Compound, Symmetry, System, Theory, Electron affinity [eV], measured
ScInGaN3, P3m1, "(11-20) surface, 6.3 Å film", PBEsol, 4.54, -
(001)-oriented rutile-type SiO2 surface, -, 5.4 Å film, HSE06@PBE, 3.07, SiO2 (phase not stated): electron affinity 0.9 eV
(101)-oriented beta-BaZn2As2 surface, -, 3.9 Å film, AM05, 2.93, -
(010)-oriented Na2MnCl4 surface, Pbam, 18.1 Å film, PBE, 3.42, -
monoclinic InSe, C2/m, "sheet, 3 layers", PBE+D3(BJ), 4.13, "InSe (layered, R3m): electron affinity 4.45 eV (few layers)"
(101)-oriented CdIn2Se4 surface, I-42m, 15.9 Å film, HSE06@PBE, 4.79, -
(0001)-oriented GaAlO3 surface, R-3, 4.5 Å film, LDA, 3.64, -
(111)-oriented Cs2TeI6 surface, Fm-3m, 13.4 Å film, PBE, 4.22, -
(010)-oriented Rb2CaHfSe4 surface, C2/m, 8.1 Å film, PBEsol, 2.37, -
(11-20)-oriented Cd5S3Se2 surface, R3m, 8.5 Å film, revPBE+D3, 4.06, -
(001)-oriented Ge surface, -, "5.7 Å film, hydrogen-capped", PBEsol, 3.27, -
Sb2Se3, Pnma, "2D form, 2 layers", r²SCAN+rVV10, 4.21, Sb2Se3 (Pnma): electron affinity 4.15 eV
CdCl2, R-3m, "sheet, 2 layers", LDA, 4.70, -
(100)-oriented Cs2S3 surface, Cmc21, 15.1 Å film, PBE, 2.33, -
Na3LiS4, P-6m2, "(11-20) surface, 6.5 Å film", LDA, 3.11, -
Ga8Se5S3, -, "neutral S vacancy defect (v(S)) (site 1 of 3) in a sheet, 32-atom cell", PBEsol+D3(BJ), 4.86, -
(11-20)-oriented Cd2MgSeTe2 surface, P3m1, 4.5 Å film, PBEsol, 3.42, -
BP, -, 2D form, PBEsol+D3(BJ), 4.30, -
InGaNAs, -, "(11-20) film, about 7 Å thick (on the ordered crystal's own axes), with Sb for the outermost As", LDA, 4.35, -
Pb2Sn2S3O, -, sheet, PBE, 2.55, -
(010)-oriented TeO2 surface, P212121, 7.4 Å film, PBE, 2.11, -
CdI2-type SnSe2, -, "2D form, 1 layer", PBE+D3(BJ), 5.18, SnSe2 (P-3m1): electron affinity 5.18 eV (n-type)
(11-20)-oriented InGaAsSb surface, R3m, 6.6 Å film, PBE, 4.39, -
(11-20)-oriented MgCd3Te4 surface, R3m, 6.9 Å film, PBEsol, 3.65, -